Simulation summary

## BAs, sheet
HSE results
ionization potential: 5.15 eV

## Zn2SeS [P-4m2]
r²SCAN results
unit-cell edge length a: 3.906 Å
lattice parameter c: 5.527 Å

## hexagonal TiWCP [P-6m2, No. 187], neutral P vacancy defect (next to 6 Ti), relative to the pure elements, supercell of 32 atoms
GGA-PBE results
defect formation energy: 2.45 eV

## cubic potassium fluoride(001) surface [Fm-3m, No. 225], 8.1 Å thick film
PBE+D4 results
ionization potential: 5.93 eV
experimental value: KF (Fm-3m): ionisation energy = 10.44 eV (photoelectric threshold)

## HfZrS2Te2 [Pm]
DFT-LDA results
remark: doubtful: the k-mesh, or the interpolation on it, may be too coarse
electronic density of states near the Fermi level (within about 0.2 eV): 0.226 states/eV per atom

## rhombohedral ordered Al0.5Ga0.5N(10-10) surface [R-3m, No. 166], 3.4 Å thick film
GGA-PBE results
average nearest-neighbor distance: 1.917 Å
film thickness (nucleus to nucleus): 2.257 Å
minimum interatomic distance: 1.859 Å

## hexagonal InVP2I2 [P-6m2, No. 187], Te incorporated on the I sublattice, 1/8 substitution
PBE+D3(BJ) results
electronic density of states near the Fermi level (within about 0.4 eV): 0.556 states/eV per atom

## monoclinic ordered Si0.5Ge0.5O2(100) surface [P21, No. 4], 4.3 Å thick film
r²SCAN results
average nearest-neighbor distance: 1.641 Å
film thickness (nucleus to nucleus): 2.451 Å
minimum interatomic distance: 1.605 Å

## cubic Ag3CuI4 [P-43m, No. 215]
r²SCAN results
ΔHf: -0.39 eV/atom

## monoclinic Pt3NiSi4 [P21/m, No. 11]
r2SCAN+rVV10 results
electronic density of states near the Fermi level (within about 0.4 eV): 0.253 states/eV per atom

## orthorhombic tantalum(V) nitride(001) surface [Cmcm, No. 63], 15.5 Å thick film
GGA-PBE results
average nearest-neighbor distance: 1.978 Å
film thickness (nucleus to nucleus): 14.32 Å
minimum interatomic distance: 1.857 Å

## MoGeSi [I4mm]
GGA-PBE results
unit-cell edge length a: 3.277 Å
lattice parameter c: 8.085 Å

## trigonal In3PAsSb [P3m1, No. 156]
PET-MAD-S 1.6+D3(BJ) (machine-learned potential) results
mean atomic volume: 29.1 A^3/atom

## monoclinic ordered Zr0.8Ti0.2C [C2/m, No. 12], neutral C vacancy defect (next to 2 Ti and 4 Zr), calculated in a cell of 30 atoms
vdW-DF-C09 results
remark: doubtful
electronic density of states near the Fermi level (within about 0.4 eV): 0.206 states/eV per atom

## Sc2InAlN4 [R-3m], neutral Sc vacancy, 32-atom cell, from the pure elements
GGA-PBE results
remark: doubtful: it includes the strain energy of another functional's geometry
defect formation energy: 8.79 eV

## cubic ZrSn3C4 [P-43m, No. 215]
GGA-PBEsol results
average high-frequency dielectric constant: 11.08

## cubic Fe4Co3Pd [Im-3m, No. 229], neutral Fe vacancy defect, relative to the pure elements, supercell of 32 atoms
r²SCAN results
remark: doubtful: it includes the strain energy of another functional's geometry
defect formation energy: 1.24 eV

## tetragonal WPt3 [I4/mmm, No. 139]
GGA-PBE results
mean atomic volume: 15.5 A^3/atom

## rhombohedral Cd5ZnSe6 [R3, No. 146], Bi incorporated on the Cd sublattice (site 2 of 3), 1/10 substitution
GGA-PBE results
remark: doubtful: the moment doesn't fit the electron count, so bands are partly filled on this k-mesh
total spin moment ms of the cell: 0.784 Bohr magnetons
maximum local spin moment: 0.242 Bohr magnetons

## rhombohedral HgGaAlO4(11-20) surface [R3m, No. 160], 7.8 Å thick film
GGA-PBEsol results
average nearest-neighbor distance: 1.874 Å
film thickness (nucleus to nucleus): 8.538 Å
minimum interatomic distance: 1.775 Å

## rhombohedral Ga2Al2P3As(11-20) surface [R3m, No. 160], 7.9 Å thick film
DFT-LDA results
remark: doubtful: it includes the strain energy of another functional's geometry
surface energy σ: 0.96 J m⁻²

## NiPdGeSi [Pm]
RPBE results
mean atomic volume: 14.9 A^3/atom

## trigonal GaAlNAs [P3m1, No. 156]
PET-OMat-S (machine-learned potential) results
mean atomic volume: 16.5 A^3/atom

## rutile (titanium dioxide), (100) slab, 9.2 Å thick film
GGA-PBE results
electron affinity (EA): 5.34 eV
experimental value: TiO2 (rutile, P42/mnm): electron affinity = 4 eV (single crystal, vacuum-reduced n-type, derived using Au work function 4.9 eV, Au Schottky barrier height)

## trigonal ordered Si0.5Ge0.5(11-20) surface [P3m1, No. 156], film thickness: 6.0 Å, termination: H
GGA-PBE results
electron affinity (EA): 3.23 eV

## HfSeS, freestanding sheet
vdW-DF-cx results
electron affinity (EA): 5.23 eV

## monoclinic PdRu [C2/m, No. 12]
GGA-PBEsol results
electronic density of states near the Fermi level (within about 0.4 eV): 1.335 states/eV per atom
Drude ħω_p (rms average over x, y and z): 5.602 eV
mean ρ0 × λ over crystal directions: 6.060 10⁻¹⁶ Ω m²
alloy formation energy referenced to the P63/mmc phases of ruthenium and palladium: 200.3 meV per atom

## cubic MgAg2La [Fm-3m, No. 225]
GGA-PBEsol results
mean atomic volume: 22.7 A^3/atom

## tetragonal RbMnSb [P4/nmm, No. 129], neutral H in an interstitial position, -1.5% biaxial epitaxial strain on (001) (ordered-phase indexing), 24-atom simulation cell
GGA-PBEsol results
maximum host-atom displacement Δr_max: 0.142 Å

## alpha-quartz SiO2 [P3221], (0001) surface, 5.5 Å film
r²SCAN results
ionization potential: 8.60 eV
experimental value: SiO2 (amorphous): ionisation energy = 9.4 eV

## diamond cubic silicon, neutral O in an interstitial position, calculated in a cell of 32 atoms
HSE06@PBE results
computed largest gap near EF: 1.099 eV
computed energy separation between the highest filled and lowest empty states: 1.099 eV
experimental value: undoped Si (diamond structure, Fd-3m): band gap = 1.1 eV (0 K)

## zincblende zinc selenide(110) surface [F-43m, No. 216], 6.0 Å thick film
revPBE+D3(BJ) results
ionization potential: 5.54 eV
experimental value: ionisation energy = 6.82 eV ((110) face)